Computed values

BAl₃P₃As (space group Pm) by HSE06 → calculated smallest direct gap 1.407 eV
HfPbO₄ (space group Pmmm) by DSH → calculated smallest direct gap 2.616 eV
SrCdBiF (space group P4/nmm), +2% uniaxial strain along [110], other dimensions held by DSH → calculated smallest direct gap 0.992 eV
MgGeO3 (space group C2/m) by r2SCANh → calculated smallest direct gap 4.594 eV; vs lab value: MgGeO3 (Pbca): optical gap = 5.68 eV (polycrystal, 295 K, diffuse reflectance)
LaCuSnS3 (space group P21/m) by HSEsol → calculated smallest direct gap 2.160 eV
SrAl₂S₄ (strontium thioaluminate) (space group I422), +1.6% biaxial strain in the (110) plane by GW (G0W0 from r2SCAN) → calculated smallest direct gap 5.761 eV
CaMg5Se6 (space group C2/m), +0.5% biaxial strain in the (100) plane by PBE0 → calculated smallest direct gap 3.961 eV
Li₂CdSiSe₂STe (space group Cm), +0.8% biaxial strain in the (001) plane by DD-r2SCANH → calculated smallest direct gap 3.250 eV
stannite-type Ag₂ZnGeS₄ by PBEsol → calculated smallest direct gap 0.461 eV; vs lab value: band gap = 2.5 eV (tetragonal)
HgZn5S4Te2 (space group R3), +1.5% shear strain between [11-20] and [0001] by HSE06 → calculated smallest direct gap 1.528 eV, strain energy E_s 0.374 meV atom⁻¹, τ_shear 0.336 GPa
Cs₃RbCu₂P₂ (space group Pm), -2.4% biaxial strain in the (100) plane by mBEEF → calculated smallest direct gap 1.395 eV
Sr₅SeS₃Te (space group Cm) by HSE06 → calculated smallest direct gap 3.285 eV
In₂Ga₂AlP₅ (space group I4̄m2), on the lattice of In2Ga2AlAs5 by HSE06 → calculated smallest direct gap 1.456 eV
C₃BrN (space group P2₁/m) by HSE06+D3 → calculated smallest direct gap 4.888 eV
LuInTe₂ (space group R3m) by HSE06 → calculated smallest direct gap 1.859 eV
LiCaCoH₆ (space group F4̄3m) by PBE0 → calculated smallest direct gap 5.266 eV
LiO (space group C2/m) by r²SCAN → calculated smallest direct gap 3.489 eV; vs lab value: LiO (P63/mmc): optical gap = 3.0 eV (powder, 295 K, UV/Vis diffuse reflectance)
RbCuO₂ (space group Cmcm), on the lattice of CsCuO2 by DD-r2SCANH → calculated smallest direct gap 4.940 eV
Be₅Pt (space group F4̄3m), -1.2% biaxial strain in the (001) plane by HSE12 → calculated smallest direct gap 1.188 eV
Ba₄PTe₂I (space group I4/mmm) by HSE06 → calculated smallest direct gap 1.545 eV
ScGaBi₂S₆ (space group Pm) by r²SCAN → calculated smallest direct gap 1.354 eV
ZnTe (zinc telluride) (space group P3m1) by GW (G0W0 from PBE) → calculated smallest direct gap 2.352 eV; vs lab value: ZnTe (cubic, F-43m): band gap = 2.26 eV (300 K)
CaBeF₄ (calcium fluoroberyllate) (space group I4₁/a), +3.6% shear strain between [110] and [001] by optPBE-vdW → calculated smallest direct gap 8.080 eV
Li₂Be₂PSb (space group P4mm), on the lattice of Li2Be2PAs by r²SCAN → calculated smallest direct gap 1.265 eV
AlGa₂NAs₂ (space group Imm2), +2.25% uniaxial strain along [100] by M08-SO → calculated smallest direct gap 2.659 eV
AsOF (space group Pna2₁), +3% uniaxial strain along [001], other dimensions held by HSE06+D3(BJ) → calculated smallest direct gap 5.581 eV, strain energy E_s 1.123 meV atom⁻¹, uniaxial stress (tension positive) 0.693 GPa
CaF₂ (calcium fluoride) (space group P6̄2m) by r²SCAN → calculated smallest direct gap 7.859 eV; vs lab value: CaF2 (Fm-3m): smallest direct gap = 12.1 eV (far-UV reflectance)
TeO3 (space group R-3c) by HSE06 → calculated smallest direct gap 3.004 eV
TiMnRhGe (space group F-43m) by LDA (remark: doubtful: the gap is so narrow that the bands may be crossed or inverted) → calculated smallest direct gap 0.164 eV
Rb2LiIrCl6 (space group I4/m) by HSE06 → calculated smallest direct gap 2.997 eV, Voigt–Reuss–Hill shear modulus 10.47 GPa, E_VRH 27.49 GPa, C11 42.13 GPa, C12 11.14 GPa, C13 20.63 GPa
Sc₂FeRuIn₂ (space group Amm2), +3.6% uniaxial strain along [100], other dimensions held by HSE06 → calculated smallest direct gap 0.823 eV, strain energy E_s 15.90 meV atom⁻¹, uniaxial stress (tension positive) 7.668 GPa
Cd₄MgSe₅ (space group I4̄m2) by DD-RSH-CAM → calculated smallest direct gap 2.273 eV